First-principles data

According to HSE06, Cs₂CoO₃ (C2/m) has an average volume per atom of 22.4 Å³ per atom. According to optB86b-vdW, TlSbO₃ (R3̄) has an average volume per atom of 17.8 Å³ per atom. In experiments on TlSbO3 (P6322), the volume is 17.40 Å³/atom (diffraction). According to PBE, BHS (P2₁3) has a net magnetic moment μ of 0.00 μB/atom. According to r2SCAN+rVV10, Rb₇LiC₄₈Cl₈ (Pm) has an average volume per atom of 14.4 Å³ per atom. According to r2SCAN, Sc2Ir3Si5 (C2/c) has an E_form of -0.93 eV/atom. At the r2SCAN+rVV10 level, Tl2PS3 (P-1) shows an E_form of -0.47 eV/atom. At the r2SCAN+U+rVV10 level, Cs₂MnF₅ (Cmc2₁) shows an average volume per atom of 21.0 Å³ per atom. At the r2SCAN level, rock-salt HfN (Fm-3m) shows a density ρ of 13.80 g cm⁻³, an energy relative to competing phases of 39 meV atom⁻¹, a crystal binding energy relative to isolated atoms of 7.45 eV/atom and a density of states at the Fermi energy of 0.30 per eV per atom. As measured, it has a density of 13.9 g/cm³ (cubic) and a cohesive energy of 371 kcal/mol. According to r2SCAN+U, ScAl₂CrO₆ (R3) has a site magnetic moment (max.) of 2.42 μ_B, a Js of 0.00 T and an energy of the lowest non-ferromagnetic order relative to the ferromagnetic state of -43 meV per magnetic atom. At the the RPA on formation and cohesion (on PBEsol's orbitals) level, Y₂Pt₃Zn (P6₃/mmc) shows a formation energy in the random phase approximation of -1.10 eV/atom. At the r2SCAN level, Ce2AlCrO6 (Fm-3m) shows a net magnetic moment μ of 0.10 μB/atom. According to PBE, La₅Tl₂PbN (I4/mcm) has an average volume per atom of 31.5 Å³ per atom.